Simulation summary

TiWO5 [I4mm] / MACE-MPA-0 (machine-learned potential) (remark: without LO-TO splitting) / top zone-centre optical mode: 919 cm-1
ZnHF [F-43m] / DFT-PBE (remark: doubtful; without LO-TO splitting) / top zone-centre optical mode: 653 cm-1
niobium diselenide (NbSe2), sheet, in the unit cell of MoSe2 / DFT-PBE (remark: without LO-TO splitting) / top zone-centre optical mode: 313 cm-1
zinc germanium nitride (ZnGeN2) [R-3m], +1.5% isotropic strain within the (10-10) plane / DFT-PBEsol (remark: without LO-TO splitting) / top zone-centre optical mode: 610 cm-1 [measured: unstrained ZnGeN2 (Pna21): highest zone-centre phonon = 785.9 cm⁻¹ (single crystal, polarized micro-Raman)]
indium nitride (InN) [F-43m] / PBE+D3(BJ) (remark: without LO-TO splitting) / top zone-centre optical mode: 451 cm-1 [measured: InN (F-43m): highest zone-centre phonon = 457 cm⁻¹ (film, Raman scattering)]
RbCu4Te3 [P4/mmm] / PET-MAD-S 1.6 (machine-learned potential) (remark: without LO-TO splitting) / top zone-centre optical mode: 167 cm-1
Y2ScGaN4 [R-3m] / DFT-r2SCAN (remark: without LO-TO splitting) / top zone-centre optical mode: 620 cm-1
TaWCo6 [P4/mmm] / SevenNet-0 (machine-learned potential) (remark: without LO-TO splitting) / top zone-centre optical mode: 230 cm-1
In8Te3Se3S2 [Pm] / PET-MAD-S 1.6+D3(BJ) (machine-learned potential) (remark: without LO-TO splitting) / top zone-centre optical mode: 285 cm-1
lithium metagermanate (Li2GeO3) [Cmc2_1], +0.5% isotropic strain within the (010) plane / DFT-PBE (remark: without LO-TO splitting) / top zone-centre optical mode: 762 cm-1
3R-TaS2 [R3m], at 1 GPa / r²SCAN+D3(BJ) (remark: without LO-TO splitting) / top zone-centre optical mode: 411 cm-1 [measured: TaS2 (2H, P63/mmc) at ambient pressure: highest zone-centre phonon = 404 cm⁻¹ (single crystal, 300 K, Raman spectroscopy)]
ReWMo2O12 [Imm2] / PET-MAD-S 1.6 (machine-learned potential) (remark: without LO-TO splitting) / top zone-centre optical mode: 980 cm-1
ScCu2 [I4/mmm] / RPBE (remark: without LO-TO splitting) / top zone-centre optical mode: 238 cm-1
Zr2Ni [I4/mcm] / DFT-PBEsol (remark: without LO-TO splitting) / top zone-centre optical mode: 225 cm-1
beta-silicon carbide, +3% isotropic strain within the (111) plane / RPBE (remark: without LO-TO splitting) / top zone-centre optical mode: 755 cm-1 [measured: unstrained SiC (3C (zinc blende), F-43m): highest zone-centre phonon = 797.5 cm⁻¹ (292 K, FTIR reflectance)]
ordered Ge0.75Si0.25 [P-4m2] / rev-vdW-DF2 (remark: without LO-TO splitting) / top zone-centre optical mode: 382 cm-1
chalcopyrite ZnSnAs2 [I-42d], at 3 GPa / revPBE (remark: without LO-TO splitting) / top zone-centre optical mode: 250 cm-1
Ga2NAs [P-4m2] / DFT-PBEsol (remark: without LO-TO splitting) / top zone-centre optical mode: 454 cm-1
Cu4ScGa3O8 [P-3m1] / SevenNet-l3i5 (machine-learned potential) (remark: without LO-TO splitting) / top zone-centre optical mode: 723 cm-1
hexagonal lanthanum oxide [P-3m1], uniaxial [11-20] strain of +3% / DFT-PBE (remark: without LO-TO splitting) / top zone-centre optical mode: 433 cm-1 [measured: unstrained La2O3 (P-3m1): highest zone-centre phonon = 408 cm⁻¹ (single crystal, Raman spectroscopy)]
Cs4PCl [P-6m2] / DFT-PBE (remark: without LO-TO splitting) / top zone-centre optical mode: 131 cm-1
Cs2SiCl3I3 [R3m] / PET-OMat-S (machine-learned potential) (remark: without LO-TO splitting) / top zone-centre optical mode: 363 cm-1
YSn2 [Fd-3m] / MACE-MPA-0 (machine-learned potential) (remark: without LO-TO splitting) / top zone-centre optical mode: 184 cm-1
Al3PAs2 [I-4m2], uniaxial [100] strain of -2.25% / DFT-r2SCAN (remark: without LO-TO splitting) / top zone-centre optical mode: 443 cm-1
Pb2NiMoO6 [Fm-3m] / PET-OMat-S (machine-learned potential) (remark: without LO-TO splitting) / top zone-centre optical mode: 773 cm-1
AgBiPCl, sheet, -1% biaxial strain in its plane / MACE-MPA-0 (machine-learned potential) (remark: without LO-TO splitting) / top zone-centre optical mode: 248 cm-1
K3Au3Sb2 [R-3m], uniaxial [0001] strain of +1.5% / PET-OMat-S (machine-learned potential) (remark: without LO-TO splitting) / top zone-centre optical mode: 179 cm-1
LiBiF4 [R-3m] / DFT (LDA) (remark: without LO-TO splitting) / top zone-centre optical mode: 458 cm-1
Y2Al3BN6 [Cm] / SevenNet-0 (machine-learned potential) (remark: without LO-TO splitting) / top zone-centre optical mode: 953 cm-1
ordered GaTe0.5S0.5 [P-6m2], +1.5% isotropic strain within the (0001) plane / MACE-MPA-0+D3(BJ) (machine-learned potential) (remark: without LO-TO splitting) / top zone-centre optical mode: 281 cm-1
Ba2SbTaO6 [R-3] / DFT-PBE (remark: without LO-TO splitting) / top zone-centre optical mode: 735 cm-1
zinc-blende BP [F-43m] / SCAN (remark: without LO-TO splitting) / top zone-centre optical mode: 837 cm-1 [measured: highest zone-centre phonon = 794 cm⁻¹ (zinc blende, 300 K, Raman scattering)]